First-principles data

1. GaAlO3 [R3c], +1% uniaxial strain along [1-100], other dimensions held: HSE06 calculated smallest direct gap 5.747 eV [experiment: GaAlO3 (alloy, R-3c): band gap = 6.45 eV (film, XPS energy-loss onset)]
2. SnSi3O8 [R3m]: HSE06 calculated smallest direct gap 5.028 eV
3. PbBr2 [P42/mnm]: PW91 calculated smallest direct gap 2.857 eV [experiment: PbBr2 (Pnma): band gap = 4.1 eV (8 K, two-photon excitation spectroscopy)]
4. LiAlO2 [Cmmm], on the lattice of LiGaO2: PBE calculated smallest direct gap 3.774 eV
5. Lu2Si2O7 [C2/m]: AM05 calculated smallest direct gap 4.877 eV [experiment: optical gap = 7.15 eV (10 K, exciton peak in synchrotron VUV luminescence excitation)]
6. Li2ClF [P4/mmm], -1.5% uniaxial strain along [100]: PBE+D3(BJ) calculated smallest direct gap 6.702 eV
7. Cs2AgYF6 [Fm-3m], on the lattice of Cs2NaYF6: PBE0@PBE calculated smallest direct gap 6.488 eV
8. zircon-type ZrSiO4: PBEsol calculated smallest direct gap 4.954 eV
9. GaAlBN3 [P3m1]: r2SCAN0 calculated smallest direct gap 5.784 eV
10. Sc2Ge2S5 [P-3m1]: rev-vdW-DF2 calculated smallest direct gap 0.970 eV
11. cubic perovskite PbSnO3 [Pm-3m], started as Pm-3m: LDA calculated smallest direct gap 2.969 eV [experiment: PbSnO3 (Fd-3m): band gap = 2.8 eV (powder, UV-vis diffuse reflectance)]
12. ordered Zr0.5Hf0.5O2 [P4/mmm]: LDA calculated smallest direct gap 3.117 eV
13. ZnGa2Se4, nanosheet, on the lattice of ZnGa2S4: HSE06 calculated smallest direct gap 1.887 eV
14. ordered GeS0.5Se0.5, nanosheet: PW91 calculated smallest direct gap 1.476 eV
15. HfSiS [P4/nmm]: mBJ (remark: doubtful: the gap is so narrow that the bands may be crossed or inverted) calculated smallest direct gap 0.372 eV
16. ordered Cd0.5Zn0.5O [P-4m2], +1.2% biaxial strain in the (001) plane: LDA+U (remark: doubtful: the gap is so narrow that the bands may be crossed or inverted) calculated smallest direct gap 0.066 eV
17. ordered Ge0.5Si0.5O2 [Cmmm], on the lattice of ZrSiO4: HSE06 calculated smallest direct gap 2.335 eV
18. GaAlPSb [Pmm2]: PBEsol calculated smallest direct gap 0.277 eV
19. BN [P63/mmc], -1% biaxial strain in the (0001) plane: non-SCC DFTB+LJ (tight binding) calculated smallest direct gap 3.502 eV [experiment: BN (hexagonal (layered), P63/mmc): smallest direct gap = 6.42 eV (film, 300 K, photocurrent excitation spectroscopy)]
20. TiSnS4 [P3m1]: HSE06 calculated smallest direct gap 1.332 eV
21. ordered Na0.5Li0.5Cl [Amm2]: PBEsol calculated smallest direct gap 4.967 eV
22. SrO [P63/mmc], started as P63/mmc: GW (G0W0@PBE) calculated smallest direct gap 4.583 eV [experiment: SrO (Fm-3m): smallest direct gap = 5.79 eV (at X, at an unstated temperature, by optical measurements, on a single crystal)]
23. GaBNP [P3m1]: PBE0 calculated smallest direct gap 2.157 eV
24. BiScO3 [Pm-3m], on the lattice of BiRuO3: PBEsol+U calculated smallest direct gap 1.090 eV